We ran RPBE on Bi2K2S6Sn (P-31m, No. 162) and found that its average electron effective mass is 0.73 mₑ.

When the (001) surface of Li2Pt3B (P4332) (10.1 Å film) is calculated with DFT (PBEsol), the density of states N(E) averaged over approximately EF ± 0.2 eV is 0.268 states/eV per atom.

When WC-type NTa is calculated with r2SCAN meta-GGA, the atomic volume is 11 Å³/atom. When it is measured, the volume is 10.78 Å³/atom (diffraction).

When the (010) surface of InGaAlAs3 (Imm2) (4.2 Å film) is calculated with DFT (PBE), the electron affinity χ is 3.9 eV.

When ZrPbGeSiO8 (I-4) is calculated with MACE-MPA-0+D3(BJ) (machine-learned potential), the elastic modulus C44 is 56.17 GPa, the maximum phonon frequency at Γ (simulation cell) is 797.6 cm-1, the mixing energy relative to Zr2GeSiO8 and Pb2GeSiO8 in the I-4 structure is 8.012 meV/atom, the Voigt-Reuss-Hill Poisson ratio ν_VRH is 0.334, the speed of sound (longitudinal, polycrystalline) is 6.378 km s⁻¹ and the transverse sound velocity vt of the polycrystalline aggregate is 3.188 km s⁻¹.

When an ordered Ta0.5Nb0.5N(1 0 0) slab (Amm2, No. 38) (4.4 Å slab) is calculated with DFT (PBE), the E_vac − EF is 4.1 eV.

We ran r2SCAN meta-GGA on a substitutional Al impurity at the Zn site (Al_Zn) (site 2 of 2) in CdHgS4Zn2 (P3m1, No. 156) (on 1 of 8 sublattice sites) and found that its theoretical maximum gap around the Fermi energy is 0.912 eV and its theoretical highest occupied to lowest unoccupied eigenvalue gap is 0.000 eV.

When an Al4Ni(0 0 1) slab (I4/m, No. 87) (5.8 Å slab) is calculated with DFT (PBE) (remark: doubtful), the density of states N(E) averaged over approximately EF ± 0.2 eV is 0.486 states/eV per atom.

We ran r2SCAN+D3(BJ) on ordered HfS0.5Se1.5 (P-3m1, No. 164) and found that its a-axis length is 7.420 Å and its cell parameter along the c axis is 6.147 Å.

We ran DFT (PBE) on a neutral Nb vacancy (site 1 of 2) in Hf5Nb3N8 (P2/m) (32-atom cell) and found that its average displacement of first-nearest-neighbor atoms away from the defect site is 0.018 Å and its maximum host-atom displacement is 0.095 Å.

When a MgO(1 1 0) slab (17.9 Å slab) is calculated with PBE+D3 (remark: doubtful: it includes the strain energy of another functional's geometry), the γ_surf is 2.6 J/m². Experiment gives MgO (Fm-3m) a mean surface energy of 1 J/m² (298 K, in vacuum or inert gas).

When a sheet of 4H-SnS2 (P63mc) (2 layers) is calculated with PET-OMat-S+D3(BJ) (machine-learned potential), the energy of cleavage is 0.3 J/m².

We ran DFT (PBEsol) on the (100) surface of alpha-As2Te3 (C2/m) (7.0 Å film) and found that its ionisation energy is 4.9 eV.

When an Al2C2TiV3(11-20) slab (P3m1, No. 156) (4.4 Å slab) is calculated with revPBE, the E_vac − EF is 3.5 eV.

We ran MACE-MPA-0 (machine-learned potential) on Fe3Co2Pd (Cmmm) (remark: doubtful: it relaxed to a cell whose proportions differ from the given one's by over 8%) and found that its E_form is 0.0 eV atom⁻¹.

When O3SnZn (C2/m, No. 12) is calculated with DFT-LDA, the theoretical direct band gap is 0.952 eV. In experiments on O3SnZn (R-3), the band gap is 3.7 eV (powder, optical absorption).